Computed values

crystal; symmetry; system; functional; remark; cell volume per atom [Å³/atom]; experiment
AgZr2Hf; P4/mmm; -; PBEsol; -; 20.6; -
AuCsS; Cmcm; -; r²SCAN; -; 34.0; -
MnBi2CuO6; C2/m; -; HISS; not the ground state; 12.0; -
CdHg5S2Se4; P1; +0.5% biaxial strain in the (001) plane; r²SCAN; -; 28.3; -
BaCu2GeSe4; I222; -; PBE0; -; 26.3; -
HfSnSi2O8; Cmmm; -; PBEsol; -; 10.0; -
NbTiLa2Ge2; P-4m2; +1% biaxial strain in the (001) plane; MACE-MPA-0 (machine-learned potential); -; 23.4; -
In5GaAsPSb4; Cm; -; PET-MAD-S 1.6 (machine-learned potential); -; 31.1; -
Pt5W; P2/m; -; MACE-MPA-0 (machine-learned potential); -; 15.6; -
AuLaSe2; C2/m; -3% biaxial strain in the (001) plane; PBEsol; -; 27.7; -
AuCuBa2; P6_3/mmc; -; CHGNet 0.3.0 (machine-learned potential); -; 38.4; -
GaPt2La; R-3m; -; r2SCAN+SOC; -; 20.9; -
dimanganese arsenide; P4/nmm; -; HSE06; doubtful; 17.8; volume = 14.86 Å³/atom (diffraction)
RbCsH2S2; Pm; -0.75% biaxial strain in the (100) plane; PET-OMat-S (machine-learned potential); -; 30.0; -
4H-carborundum; -; -; LDA; -; 10.2; SiC (51-layer polytype, R3m): volume = 10.34 Å³/atom (diffraction)
ZnHg3Se2Te2; Pmm2; -; AM05; -; 29.7; -
Ag2Au3; C2/m; at 2 GPa; EAM (force field); -; 16.6; -
GaNiIr2; P4/mmm; -; LDA; -; 12.7; -
cubic zirconium oxide; Fm-3m; -; r2SCAN+D3(BJ); -; 10.9; volume = 10.99 Å³/atom (diffraction)
ZrBi2BaO6; R-3; at 3 GPa; r²SCAN; -; 16.8; -
Pt2LuLa; Amm2; -; PBEsol; -; 22.3; -
PdHf2Sb3; P-4m2; -; HSE06; -; 22.0; -
RbS3Br; R3m; -; PBEsol; -; 31.4; -
Al5N2P2As; R3m; -3% uniaxial strain along [1-100]; HSE03; -; 16.3; -